Mo4S5Se3 in P3m1, +2% biaxial strain in the (0001) plane by PBE+D3(BJ) -> volume 18.8 Å³/atom
GaN by GFN1-xTB (tight binding) -> volume 13.0 Å³/atom; vs lab value: volume = 11.52 Å³/atom (diffraction)
Si5Sn3 in No. 8 by rev-vdW-DF2 (remark: doubtful: it includes the strain energy of another functional's geometry) -> energy of formation 0.21 eV/atom
TlMnF3 in Pm-3m by PBEsol0 (remark: not the ground state) -> net moment 1.00 μB/atom
AlRu in No. 187 by rSCAN -> density of states within about 0.2 eV of the Fermi level 0.457 states/eV per atom, mean Fermi velocity 7.097 10⁵ m/s
ceria (CeO2), under uniaxial strain of +4.5% in the [111] direction, other dimensions fixed by PBE -> static permittivity 37.8; vs lab value: unstrained CeO2 (Fm-3m): static permittivity = 26 (bulk)
GeSb2Te4, sheet, uniaxially strained by +1% along a shortest lattice vector by PET-MAD-S 1.6 (machine-learned potential) -> energy relative to the unstrained cell 0.495 meV/atom, uniaxial stress, positive in tension 0.705 N/m
HfLaN2 in No. 123 by PET-OMat-S (machine-learned potential) -> energy of formation -1.28 eV/atom
Ga2PAs in P3m1, +0.8% uniaxial strain along [0001] by GFN1-xTB (tight binding) -> volume 23.3 Å³/atom
N4PbSi2 in No. 9 by PBEsol -> mean distance from the Pb site to its 4 nearest neighbours 2.077 Å
Ge3InRh2 in No. 42 by PBE -> energy of formation -0.28 eV/atom
O8Pb3Ta2 in No. 5 by BLYP -> calculated band gap 3.11 eV
AsBr4Li in No. 12 by PBE+D3(BJ) -> mean electronic relative permittivity 5.391, long-wavelength refractive index (mean over directions) 2.322
SbBN2 in Amm2 by rVV10 -> energy of formation 0.29 eV/atom
InMn2NaTe4 in No. 121 by optB88-vdW -> volume 34.4 Å³/atom
CaMgO8Pt6 in No. 200 by PBE -> density of states within about 0.4 eV of the Fermi level 0.217 states/eV per atom